At the r2SCANh level, M'-lutetium orthotantalate in P2/c shows a cell volume per atom of 11.8 Å^3/atom. When it is measured, the volume is 11.92 Å³/atom (diffraction).

At the r2SCAN meta-GGA level, RbU2O6 in Ima2 shows a calculated density of 6.60 g/cm3, a formation energy with respect to competing phases of 25 meV/atom and a cohesive energy (E_coh) of 6.40 eV atom⁻¹.

At the RPBE level, rock salt scandium monoarsenide (compare: elements) shows a GGA-RPBE atomic volume of 21.21 Å^3/atom and a RPBE enthalpy of formation ΔH_f at 0 K of -1.309 eV atom⁻¹. Experiment gives it a volume of 20.39 Å³/atom (diffraction) and a formation enthalpy of -268 kJ/mol (298 K, thermochemical tables).

At the HSE06 hybrid DFT level, Cs2CuAs in Cmcm shows a net spin moment of 0.00 μB per atom.

At the r2SCAN meta-GGA level, ThUO4 in I4/mcm shows a calculated density of 10.41 g/cm3 and a cohesive energy (E_coh) of 7.73 eV atom⁻¹.

At the r2SCAN+rVV10 level, Ba3Au4Se4F2 in I-42m shows a cell volume per atom of 24.4 Å^3/atom.

At the optB86b-vdW level, Si2H3ClF4 in R3m shows a cell volume per atom of 18.9 Å^3/atom.

According to r2SCAN meta-GGA, Na5Au12 in I-4m2 has a net spin moment of 0.00 μB per atom.

At the GGA-PBE level, LaRu2Al2B in P4/mmm shows a cell volume per atom of 16.9 Å^3/atom. In the lab, it shows a volume of 16.73 Å³/atom (295 K, diffraction).

According to r2SCAN+U+rVV10, NiMnBr4 in P2_12_12 has a calculated density of 4.91 g/cm3.

At the GGA-PBE level, V5Mo3CrSn in Cm shows a cell volume per atom of 14.6 Å^3/atom.

According to r2SCAN meta-GGA, Mg2HgF6 in Pmn2_1 has a cell volume per atom of 12.1 Å^3/atom.

At the r2SCAN+rVV10 level, TlCu3Se2 in C2/m shows a calculated density of 7.99 g/cm3, a formation energy with respect to competing phases of 24 meV/atom and a cohesive energy (E_coh) of 3.59 eV atom⁻¹.

At the PBE linear response, mean field level, MnNiAs in F-43m (transition: Curie) shows a mean-field T_C from linear-response exchange parameters of 1263 K.

According to HSE06 hybrid DFT, Ba2CoO3I in P4/nmm has a Heyd–Scuseria–Ernzerhof (HSE06) energy gap E_g of 2.08 eV.

At the r2SCAN+rVV10 level, Tl2Hg3Se4 in Pbcn shows a net spin moment of 0.00 μB per atom.

At the HSE06 hybrid DFT level, YThTaO6 in P1 shows a computed energy band gap of 4.92 eV.

According to r2SCAN meta-GGA, NpVB4 in Pbam has a calculated density of 9.00 g/cm3, a formation energy with respect to competing phases of 7 meV/atom, a cohesive energy (E_coh) of 6.33 eV atom⁻¹ and a total DOS at the Fermi energy of 0.38 per eV per atom.

At the r2SCAN+U level, Na2CoGeO4 in Pc (remark: the magnetic order is undecided) shows a net spin moment of 0.38 μB per atom.

According to an optimally tuned hybrid (PBE-based, with a spin-orbit correction), LaScTeSe2 in Pnma has a computed direct–fundamental bandgap difference (optimally tuned hybrid functional) of 0.00 eV.

According to GGA-PBE, zinc-blende InSb in F-43m has a net spin moment of 0.00 μB per atom.

At the GGA-PBE level, K3CuO2 in P42/mnm shows a ΔE_f of -1.06 eV atom⁻¹.

According to GGA-PBE, magnesium metaphosphate in I-42m has a cell volume per atom of 20.2 Å^3/atom.

According to r2SCAN meta-GGA, strontium carbodiimide in I4/mcm has an incompressibility of 73 GPa.